Calculated properties

Task: estimate the DFT (PBE) result for a 2D sheet of ordered W0.5Mo0.5Se2 (in-plane uniaxial ε = +2.25%, ⊥ shortest lattice translation) (remark: without LO-TO splitting).
Answer: highest Γ-point phonon frequency 329 1/cm

Q: What does DFT (PBEsol) give for Bi2FeAlO6 (R-3)?
A: The magnetization M is 0.50 μ_B/atom.

Task: estimate the DFT-LDA result for Sc2Ge2Te5 (No. 164) (-3% biaxial strain in (0001), no Poisson relaxation).
Answer: calculated band gap Eg 0.37 eV

Task: estimate the PBE0@PBE result for zinc-blende HfC (F-43m) (-1.2% uniaxial strain along [111]) (remark: doubtful: the step to a band edge, which was taken from another method's bands, may not hold here).
Answer: calculated Eg^dir 1.470 eV

Task: estimate the MACE-MPA-0 (machine-learned potential) result for Hf2GeSiO8 (P3m1).
Answer: formation energy per atom -2.77 eV/atom

Task: estimate the DFT (PBE) result for Na4Fe3ZnAs4 (No. 25) (ε_[100] = -0.5%, uniaxial).
Answer: volume per atom 19.0 A^3/atom

Q: What does DFT (PBE) give for ScGa2Al3N6 (Cm)?
A: The average nearest-neighbor distance at the 4-coordinate Sc site is 2.066 Å.

Task: estimate the DFT (PBEsol) result for cubic perovskite KMnF3 (No. 221).
Answer: volume per atom 14.4 A^3/atom
Measurements on KMnF3 (Pm-3m) find a volume of 14.70 Å³/atom (298 K, diffraction).

Task: estimate the LAK result for TaWCo6 (P4/mmm).
Answer: D(E) averaged from about 0.2 eV below to about 0.2 eV above EF 0.761 states/eV per atom

Task: estimate the r2SCAN meta-GGA result for rock salt ScN (under an applied pressure of 15 GPa).
Answer: calculated Eg^dir 1.170 eV
Experiment gives ScN (rock-salt, Fm-3m) at ambient pressure a smallest direct gap of 2.1 eV.

Q: What does DFT (PBE) give for GeSSe (No. 9) (ε_[001] = -1%, uniaxial)?
A: The a-axis lattice constant is 8.337 Å, the b-axis length is 8.465 Å, the c lattice constant is 6.106 Å, the theoretical density is 3.720 g/cc, the mean distance to the closest neighbouring atom is 2.304 Å and the smallest first-neighbour distance of selenium is 2.393 Å.
Measurements on unstrained GeSSe (β) find a density of 3.6 g/cm³ (after shock compression).

Q: What does DFT (PBE) give for InAlO3 (No. 160) (ε_[0001] = +0.8%, uniaxial)?
A: The frequency of the lowest Γ-point optical mode (negative values denote imaginary frequencies) is 175.2 1/cm.

Task: estimate the DFT (PBE) result for ScAg2 (No. 139) (ε_[110] = +0.5%, uniaxial).
Answer: D(E) averaged from about 0.2 eV below to about 0.2 eV above EF 0.428 states/eV per atom, E(ε) − E(0) 0.256 meV atom⁻¹ and σ (uniaxial, tension positive) 0.741 GPa

Q: What does PET-OMAD-S (machine-learned potential) give for YScInN3 (No. 156)?
A: The volume per atom is 12.6 A^3/atom.

Q: What does PBE+D3(BJ) give for Ni3TeP3Cl3 (R3)?
A: The a-axis lattice constant is 5.818 Å, the c lattice constant is 20.09 Å, the theoretical density is 4.254 g/cc, the mean distance to the closest neighbouring atom is 2.255 Å, the smallest first-neighbour distance of nickel is 2.122 Å and the first-shell Ni bond distance (max.) is 2.412 Å.

Q: What does MACE-MPA-0 (machine-learned potential) give for Ti6ZnAlC2 (No. 123)?
A: The G_VRH is 79.91 GPa, the E_VRH is 201.4 GPa, the elastic modulus C11 is 261.1 GPa, the elastic modulus C12 is 80.23 GPa, the elastic modulus C13 is 79.31 GPa and the elastic modulus C33 is 258.7 GPa.

Task: estimate the PET-OMAD-S (machine-learned potential) result for Ag4Cd2CS2 (No. 123) (under an applied pressure of 1.5 GPa).
Answer: volume per atom 16.7 A^3/atom

Q: What does PET-OMAD-S (machine-learned potential) give for Al3As2Sb (No. 119) (under biaxial strain of -2% in the (001) plane)?
A: The volume per atom is 24.3 A^3/atom.

Task: estimate the PW91 result for InBPSb (No. 160) (under an applied pressure of 3 GPa).
Answer: calculated Eg^dir 0.760 eV

Task: estimate the MS2 result for SrBeTiPb2 (No. 129) (under biaxial strain of +0.75% in the (001) plane) (remark: doubtful).
Answer: magnetization M 0.38 μ_B/atom

Q: What does DFT-LDA give for GaC6 (No. 191) (remark: doubtful: it includes the strain energy of another functional's geometry)?
A: The formation energy per atom is 0.40 eV/atom.

Q: What does DFT (PBE) give for BiO2 (No. 136)?
A: The D(E) averaged from about 0.2 eV below to about 0.2 eV above EF is 0.379 states/eV per atom.

Task: estimate the r2SCAN meta-GGA result for RuCo (No. 166).
Answer: magnetization M 0.00 μ_B/atom

Q: What does SCAN give for ReSSe (No. 160)?
A: The D(E) averaged from about 0.2 eV below to about 0.2 eV above EF is 0.633 states/eV per atom and the average vF is 3.842 10⁵ m/s.

Q: What does MACE-MPA-0 (machine-learned potential) give for Fe7Ni (No. 187)?
A: The G_VRH is 48.69 GPa, the E_VRH is 113.5 GPa, the elastic modulus C11 is 163.4 GPa, the elastic modulus C12 is 60.69 GPa, the elastic modulus C13 is -18.17 GPa and the elastic modulus C33 is 147.6 GPa.

Task: estimate the PBE+U result for MgGdPtIn3 (No. 51).
Answer: magnetization M 0.00 μ_B/atom

Task: estimate the DFT (PBE) result for ordered Hf1.5Zr1.5Al3C5 (No. 156) (under biaxial strain of +4.5% in the (11-20) plane).
Answer: volume per atom 13.0 A^3/atom

Task: estimate the PBE+U result for EuB2C (No. 55).
Answer: a-axis lattice constant 6.804 Å, b-axis length 6.826 Å and c lattice constant 4.154 Å

Task: estimate the r2SCAN meta-GGA result for VTiCN (No. 160) (ε_[0001] = +2.4%, uniaxial).
Answer: average lateral strain -0.480 %

Q: What does DFT (PBEsol) give for tetragonal Ruddlesden-Popper Sr3Hf2O7 (under an applied pressure of 3 GPa)?
A: The electron band mass is 0.48 m0.

Q: What does rev-vdW-DF2 give for CrNiAs2Se6 (C2) (at 2 GPa)?
A: The first-shell Ni bond distance (max.) is 2.425 Å and the dilatation ΔV/V is -4.861 %.

Task: estimate the DFT (PBE) result for MoB2 (No. 194).
Answer: volume per atom 9.2 A^3/atom
Measurements on MoB2 (P6/mmm) find a volume of 8.14 Å³/atom (diffraction).